DFT-r2SCAN run on scheelite-type CaMoO4 (space group I41/a), +3% uniaxial strain along [110] finished: E_strain = 3.710 meV/atom, σ_uniaxial (tensile > 0) = 2.955 GPa
LDA (VWN) run on AuAgCl6 (space group R-3) finished: calculated band gap = 0.55 eV
optB88-vdW run on Mg6Pd2Cu (space group #164) finished: calculated band gap = 0.00 eV
DFT (LDA) run on CaMg2Sb2 (space group #164), (0001)-plane biaxial strain: +3%, cell clamped out of plane finished: hole effective mass mh* harmonically averaged over directions = 0.186 m_0
DFT-PBEsol run on ordered Hf0.2Zr0.8 (space group #87) finished: bulk resistivity × MFP, basal plane = 6.719 10⁻¹⁶ Ω m², ρλ along the c-axis = 6.448 10⁻¹⁶ Ω m², Hill-averaged Poisson ratio = 0.337, longitudinal wave velocity of the polycrystalline aggregate = 4.237 km s⁻¹, polycrystalline shear wave velocity = 2.103 km s⁻¹, Debye temperature (elastic) = 250.4 K
DFT-r2SCAN run on cassiterite (SnO2), +2.4% axial strain in the [100] direction finished: cell length c = 3.190 Å, density = 6.862 g/cc, average nearest-neighbor distance = 2.066 Å, shortest Sn–neighbor distance in the first coordination shell = 2.066 Å, longest Sn bond length in the first coordination shell = 2.070 Å, strain averaged over the two transverse directions = -0.891 %; vs expt.: unstrained SnO2 (P42/mnm): density 6.99 g/cm³; unstrained SnO2 (tetragonal, P42/mnm): a = 4.737, c = 3.185 Å
SevenNet-l3i5 (machine-learned potential) run on MgAl (space group #221) (remark: without LO-TO splitting) finished: maximum zone-center phonon frequency (no LO-TO splitting) = 235 cm^-1
DFT-HSE06 run on AgAlSe2 (space group #156), -1.5% axial strain in the [1-100] direction finished: V/N = 21.3 Å³/atom; vs expt.: unstrained AgAlSe2 (I-42d): volume 23.83 Å³/atom (diffraction)
DFT-r2SCAN run on CuAl2SeTe3 (space group #1) finished: Debye temperature (elastic) = 174.7 K
PBEsol+DMFT run on Nb2AuC (space group #166) finished: largest persistent d-electron local moment in the paramagnet = 0.060 μ_B, instantaneous d-shell moment (maximum over sites) = 1.695 μ_B, m*/m_band = 1.075
DFT-r2SCAN run on YHfPt4Si2 (space group #187) finished: calculated band gap = 0.00 eV
DFT-r2SCAN run on ZrTi3N2S2 (space group #156) finished: DOS within ~0.2 eV of EF = 0.423 states/eV per atom